Computed values

Ba<sub>2</sub>CuGe<sub>2</sub>O<sub>7</sub> (#113) by WC (remark: doubtful: the run may have ended in a false, metastable or unconverged electronic or spin state) -> magnetic moment 0.00 μB/atom
CGaMo<sub>2</sub> (#166) by r2SCAN+SOC (remark: doubtful: it includes the strain energy of another functional's geometry) -> formation energy from the elements -0.06 eV atom⁻¹
spinel MgO<sub>4</sub>Ti<sub>2</sub>, under biaxial strain of -3.6% in the (111) plane by SOGGA -> calculated band gap E<sub>g</sub> 0.00 eV
NpPd<sub>2</sub>Si<sub>2</sub> (#139) by PBEsol+SOC -> magnetic moment 0.00 μB/atom
Mn2CuPb (F-43m) by DFT-LDA -> D(E) averaged from about 0.2 eV below to about 0.2 eV above E<sub>F</sub> 0.590 states/eV per atom, avg. Fermi velocity v<sub>F</sub> 2.845 10⁵ m/s, DOS spin polarization near E<sub>F</sub> 30.72 %, maximum local spin moment 3.293 Bohr magnetons
In<sub>2</sub>Ta<sub>3</sub>Zr<sub>3</sub> (#107), lattice fixed to that of Ta<sub>3</sub>Nb<sub>3</sub>In<sub>2</sub> by hybrid DFT (HSE06) -> calculated band gap E<sub>g</sub> 0.00 eV
Co<sub>6</sub>Ru (#12) by MACE-MPA-0 (machine-learned potential) -> lowest optical-branch frequency at the BZ center (negative for an imaginary mode) 131.6 1/cm
NaO<sub>2</sub>Tb (#166) by rMS-RPBEl -> formation energy from the elements -2.67 eV atom⁻¹
CoTeY<sub>3</sub> (#11), [010], [100] shear strain component = +3% by HSE12s (remark: doubtful: the cells may differ in a second way, such as a distortion that only some of them made, so their differences needn't come from the stated change) -> D(E) averaged from about 0.2 eV below to about 0.2 eV above E<sub>F</sub> 0.432 states/eV per atom, energy difference ΔE with respect to the unstrained lattice -6.602 meV/atom, τ<sub>shear</sub> 0.445 GPa
Br<sub>2</sub>Ge (#164) by vdW-DF-C09 -> elastic modulus C<sub>33</sub> 29.72 GPa, elastic modulus C<sub>44</sub> 10.85 GPa, ν<sub>H</sub> 0.277
BiCu<sub>2</sub>LaO<sub>4</sub> (#164) by WC (remark: without LO-TO splitting) -> highest phonon wavenumber at q = 0 (without LO–TO splitting) 693 1/cm
N<sub>2</sub>Na<sub>2</sub>Si (#12), lattice fixed to that of Na<sub>2</sub>CN<sub>2</sub> by DFT (PBEsol) -> conduction-band effective mass 0.28 m0
C<sub>12</sub>H<sub>14</sub>Cl<sub>2</sub>P<sub>2</sub>O<sub>8</sub> (#2) by rVV10 (remark: doubtful) -> conduction-band effective mass 2.78 m0
Ca<sub>2</sub>CoO<sub>6</sub>W (#14), ISPIN = 1 by DFT (PBEsol) -> V/N 10.9 Å³ per atom; vs observed: Ca2CoO6W (P21/c): volume 11.67 Å³/atom (diffraction)
AlC<sub>2</sub>SnTi<sub>6</sub> (#225) by SOGGA -> D(E) averaged from about 0.2 eV below to about 0.2 eV above E<sub>F</sub> 0.685 states/eV per atom
BMg<sub>3</sub>N<sub>3</sub> (#123) by DFT (PBEsol) -> E<sub>onset</sub> (α = 10 μm⁻¹) 3.278 eV, reflectivity R(λ = 589 nm) 16.07 %, 589 nm refractive index 2.332, imaginary part of the refractive index at 589 nm 0.111, 193 nm refractive index 2.405, imaginary part of the refractive index at 193 nm 1.026
lanthanum chromate(V) (I4₁/a, #88), non-spin-polarized by DFT (r2SCAN) -> V/N 13.4 Å³ per atom
C<sub>6</sub>HfZr<sub>5</sub> (#12) by DFT (r2SCAN) -> D(E) averaged from about 0.4 eV below to about 0.4 eV above E<sub>F</sub> 0.140 states/eV per atom
CH<sub>7</sub>Al<sub>3</sub>O (#2) by rVV10 -> conduction-band effective mass 1.62 m0
MgAl10O16 (R3m), -1.6% uniaxial strain along [1-100] by PBE0 -> calculated minimum direct energy gap 7.505 eV
AgAu<sub>2</sub>Ca<sub>3</sub>Tl<sub>3</sub> (#189) by SCAN (remark: doubtful) -> D(E) averaged from about 0.2 eV below to about 0.2 eV above E<sub>F</sub> 0.506 states/eV per atom
Ni<sub>5</sub>Rh<sub>4</sub>Ru<sub>2</sub> (#2) by HISS -> calculated band gap E<sub>g</sub> 0.00 eV
O<sub>4</sub>PtZn<sub>2</sub> (#74), Imma-type order, 46% pairs of dissimilar atoms by DFT-LDA -> formation energy from the elements -1.09 eV atom⁻¹
O<sub>12</sub>PbSnW<sub>2</sub>Zn<sub>2</sub> (#147), lattice fixed to that of Zn<sub>2</sub>SnGeW<sub>2</sub>O<sub>12</sub> by evGW0@r2SCAN -> calculated minimum direct energy gap 3.406 eV
FeSi-type CoSi, +1% [111] uniaxial strain by DFT-LDA -> energy difference ΔE with respect to the unstrained lattice 1.038 meV/atom, axial stress under uniaxial loading (tensile positive) 3.343 GPa
GaGeNaO<sub>4</sub> (#82) by MACE-MPA-0 (machine-learned potential) -> V/N 15.1 Å³ per atom
Co<sub>5</sub>Cu<sub>2</sub>Ru (#187) by DFT (PBEsol) -> D(E) averaged from about 0.2 eV below to about 0.2 eV above E<sub>F</sub> 0.943 states/eV per atom, DOS spin polarization near E<sub>F</sub> -43.42 %, maximum local spin moment 1.680 Bohr magnetons
WMo2S6, sheet, +3% biaxial strain in its plane by hybrid DFT (HSE06) -> calculated band gap E<sub>g</sub> 1.44 eV
Cd<sub>3</sub>MgS<sub>3</sub>Se (#69) by DFT (PBEsol) -> E − E(Pmmm ordering) -4.294 meV/atom
As<sub>2</sub>S<sub>3</sub> (#62) by DFT-LDA -> conduction-band effective mass 0.35 m0
O<sub>4</sub>TiZn<sub>2</sub> (#95), under biaxial strain of +1.5% in the (001) plane by DFT (PBEsol) -> energy difference ΔE with respect to the unstrained lattice 2.564 meV/atom, average in-plane normal stress (+ tensile, − compressive) 2.680 GPa
PtS<sub>4</sub>Ta (#10) by rev-vdW-DF2 -> formation energy from the elements -0.70 eV atom⁻¹